{"formula": "Ta4Fe3", "sg": "P6/mmm", "xc": "hybrid DFT (HSE06)", "magnetic moment [μB per atom]": 1.0}
{"formula": "TiCoGe", "sg": "P6̄2m", "xc": "DFT (r2SCAN)", "magnetic moment [μB per atom]": 0.2}
{"formula": "Mn₃Zn₁₁", "sg": "Immm", "xc": "DFT (LDA)", "magnetic moment [μB per atom]": 0.5}
{"formula": "CoPt2Zn", "sg": "P4mm", "case": "on the lattice of CoNi2Zn", "xc": "MVS", "magnetic moment [μB per atom]": 0.5}
{"formula": "FeSi", "sg": "P2₁/c", "case": "ε = +1.6% along [100], all other strain components zero", "xc": "DFT (PBEsol)", "magnetic moment [μB per atom]": 0.4, "experiment": "unstrained FeSi (phase not stated): saturation moment per atom = 0.1 μB (5 K, disordered alloy, per Fe atom, magnetisation measurements)"}
{"formula": "AgMnInTe₃", "sg": "Cm", "case": "moments aligned ↑↑↓", "xc": "B3LYP", "magnetic moment [μB per atom]": 0.3}
{"formula": "MnNi₂Al₄", "sg": "R3̄m", "xc": "hybrid DFT (HSE06)", "magnetic moment [μB per atom]": 0.5}
{"formula": "MnNi5Fe2", "sg": "I4/mmm", "case": "-3% biaxial strain in the (001) plane, other dimensions held", "xc": "DFT (r2SCAN)", "magnetic moment [μB per atom]": 1.5}
{"formula": "V₆NiGe", "sg": "Pm3̄", "xc": "DFT (r2SCAN)", "magnetic moment [μB per atom]": 0.4}
{"formula": "Pb₄MnSe₂Te₃", "sg": "I4mm", "xc": "HISS", "remark": "not the ground state", "magnetic moment [μB per atom]": 0.5}
{"formula": "Ce2PdIn8", "sg": "P4/mmm", "xc": "vdW-DF2", "magnetic moment [μB per atom]": 0.1}
{"formula": "V4S2Te3Se3", "sg": "Pm", "xc": "DFT (r2SCAN)", "magnetic moment [μB per atom]": 0.3}
{"formula": "V₂CoNiSi₂", "sg": "P4̄m2", "case": "-0.5% equibiaxial strain in (001)", "xc": "mBEEF", "remark": "doubtful", "magnetic moment [μB per atom]": 0.2}
{"formula": "NaCrSe₂", "sg": "P3̄m1", "case": "under 4.5 GPa", "xc": "DFT (PBEsol)", "magnetic moment [μB per atom]": 0.8, "experiment": "NaCrSe2 (R-3m) at ambient pressure: saturation moment per atom = 0.75 μB (single crystal, in a saturating field, 2 K, SQUID magnetometry)"}
{"formula": "MgVF₆", "sg": "Fm3̄m", "xc": "TASK", "magnetic moment [μB per atom]": 0.1}
{"formula": "KIrF₆", "sg": "R3̄m", "xc": "hybrid DFT (HSE06)", "magnetic moment [μB per atom]": 0.2}